Na2LiRhCl6 (R3), neutral Na vacancy (site 1 of 2), 30-atom cell by r²SCAN => calculated largest eigenvalue gap in the neighborhood of the Fermi level 2.038 eV, calculated E_gap (HOMO-LUMO) 0.000 eV
Li2MgRuO4 (P2/m), neutral Li interstitial, 32-atom cell by HSE12s (remark: doubtful) => calculated largest eigenvalue gap in the neighborhood of the Fermi level 1.847 eV
V2Si2O7 (C2/m), Si-site Ga (Ga(Si)), sublattice concentration 1/6 by r²SCAN0 (remark: doubtful) => calculated largest eigenvalue gap in the neighborhood of the Fermi level 1.810 eV
Rb2Se2O7 (C2/c), O-site P (PO) (site 1 of 4), sublattice concentration 1/28 by DSH => calculated largest eigenvalue gap in the neighborhood of the Fermi level 5.383 eV, calculated E_gap (HOMO-LUMO) 5.383 eV, net spin magnetic moment per cell 1 μ_B, highest spin moment of any atom 0.545 μ_B
Sr2SnSe4 (Ama2) by HSE06 => calculated largest eigenvalue gap in the neighborhood of the Fermi level 2.851 eV, calculated E_gap (HOMO-LUMO) 2.851 eV
rhombohedral KNbO3, O-site Si (SiO), sublattice concentration 1/21 by HSE06 => calculated largest eigenvalue gap in the neighborhood of the Fermi level 1.427 eV, calculated E_gap (HOMO-LUMO) 1.242 eV, net spin magnetic moment per cell 2 μ_B, highest spin moment of any atom 0.514 μ_B
Zn5SSe4 (I-4), Se-site Te (TeSe), sublattice concentration 1/16 by HSE06 => calculated largest eigenvalue gap in the neighborhood of the Fermi level 2.513 eV, calculated E_gap (HOMO-LUMO) 2.513 eV; vs measured: ZnS0.2Se0.8 (P63mc): band gap 2.84 eV (nanostructure, UV-vis absorption edge)
zeta-Nb2O5, Nb-site vanadium, sublattice concentration 1/8 by r²SCAN+D3(BJ)-ATM => calculated largest eigenvalue gap in the neighborhood of the Fermi level 2.620 eV, calculated E_gap (HOMO-LUMO) 2.620 eV; vs measured: undoped Nb2O5 (amorphous): band gap 3.4 eV
Cs2SiH6 (Fm-3m) by HISS => calculated largest eigenvalue gap in the neighborhood of the Fermi level 3.863 eV, calculated E_gap (HOMO-LUMO) 3.863 eV
Mg2Cd4S3Se3 (P3m1), neutral vacancy on the Se sublattice (VSe) (next to 1 Cd and 3 Mg), 48-atom supercell by M06-SX => calculated largest eigenvalue gap in the neighborhood of the Fermi level 1.879 eV, calculated E_gap (HOMO-LUMO) 1.879 eV
WO3 (P-421m) by PBEsol => calculated largest eigenvalue gap in the neighborhood of the Fermi level 1.179 eV, calculated E_gap (HOMO-LUMO) 1.179 eV; vs measured: WO3 (monoclinic, P21/c): band gap 2.79 eV (powder, sheet-like crystals with predominant {002} facets)
Rb2NaAs (P63/mmc) by HSE06 => calculated largest eigenvalue gap in the neighborhood of the Fermi level 0.644 eV, calculated E_gap (HOMO-LUMO) 0.644 eV
InAl2As3 (P1), In-site Ga (GaIn) (site 2 of 2), sublattice concentration 1/4 by GW (G0W0 from r²SCAN) => calculated largest eigenvalue gap in the neighborhood of the Fermi level 1.878 eV, calculated E_gap (HOMO-LUMO) 1.878 eV
Ga3B4P7 (I-4m2) by HISS => calculated largest eigenvalue gap in the neighborhood of the Fermi level 1.495 eV, calculated E_gap (HOMO-LUMO) 1.495 eV
BeZnTe2 (Cm) by HSE06 => calculated largest eigenvalue gap in the neighborhood of the Fermi level 2.776 eV, calculated E_gap (HOMO-LUMO) 2.776 eV
chalcopyrite AgGaS2 (I-42d), B substituting for Ga, 12.5% B by r²SCAN+D4 => calculated largest eigenvalue gap in the neighborhood of the Fermi level 1.788 eV, calculated E_gap (HOMO-LUMO) 1.788 eV; vs measured: undoped AgGaS2 (chalcopyrite, I-42d): band gap 2.76 eV